MoVS3Se (P3m1)
functional: HSEsol
highest spin magnetic moment among all atomic sites: 1.092 μB

Ca2RuZnO6 (I4/m)
functional: HSE06
highest spin magnetic moment among all atomic sites: 1.201 μB

ZrNiO₃ (R-3), biaxially strained by +1.5% in the (10-10) plane
functional: r2SCAN+rVV10
highest spin magnetic moment among all atomic sites: 1.688 μB
elastic strain energy: 3.748 meV atom⁻¹
mean in-plane stress σ_∥ (positive = tensile): 3.551 GPa

NiPdF₆ (R-3), +0.75% [0001]/[11-20] shear strain
functional: r2SCANh
highest spin magnetic moment among all atomic sites: 1.781 μB

CuC₂N₂Se₂ (P-1)
functional: TASK
highest spin magnetic moment among all atomic sites: 0.474 μB

Ga₂MnS₂O₂ (C2)
functional: r2SCAN
remark: not the ground state; doubtful: two programs disagree under PBEsol
highest spin magnetic moment among all atomic sites: 4.223 μB

GaV₃O₈ (Cm), uniaxial strain ε = -3.6% along [010]
functional: LDA
highest spin magnetic moment among all atomic sites: 1.391 μB

Mn2SnS4 (Cmmm), +2.25% shear strain between [010] and [100]
functional: r2SCAN
highest spin magnetic moment among all atomic sites: 4.431 μB
elastic strain energy: 1.239 meV atom⁻¹
stress in shear: 0.878 GPa

VHfSi₂O₇ (C2)
functional: PBEsol+SOC
highest spin magnetic moment among all atomic sites: 2.578 μB
maximum on-site orbital magnetic moment (absolute value): 0.049 μB

CrSBr (Pmmn)
functional: HISS
highest spin magnetic moment among all atomic sites: 2.898 μB
measured: ordered moment = 3.09 μB (orthorhombic FeOCl-type, for Cr, 1.8 K, neutron powder diffraction)

NaLi2Ce3S6 (C2/m)
functional: HSE06
highest spin magnetic moment among all atomic sites: 0.981 μB
ΔH_mix relative to NaCeS₂ (R-3m) and LiCeS₂ (R-3m): 7.407 meV atom⁻¹

RuSrTeO₆ (P312), under uniaxial strain of -2.4% in the [0001] direction, other dimensions fixed
functional: BEEF-vdW
highest spin magnetic moment among all atomic sites: 1.471 μB
elastic strain energy: 3.182 meV atom⁻¹
axial stress under uniaxial loading (tensile positive): -2.509 GPa

wolframite-type WNiO₄, biaxially strained by +1.5% in the (100) plane
functional: BLYP+U
remark: not the ground state
highest spin magnetic moment among all atomic sites: 1.779 μB
measured: WNiO4 (P2/c): ordered moment = 2.25 μB (for Ni, by neutron diffraction, on a single crystal)

Sn₃CoFeSi (C2)
functional: PBEsol
remark: doubtful
highest spin magnetic moment among all atomic sites: 0.801 μB

OsCsF₆ (R-3m), +1.2% [1-100]/[11-20] shear strain
functional: PBEsol+SOC
highest spin magnetic moment among all atomic sites: 2.024 μB
maximum on-site orbital magnetic moment (absolute value): 0.146 μB

MnRb₂I₄ (I4/mmm), biaxially strained by -0.75% in the (001) plane
functional: M06-SX
highest spin magnetic moment among all atomic sites: 4.570 μB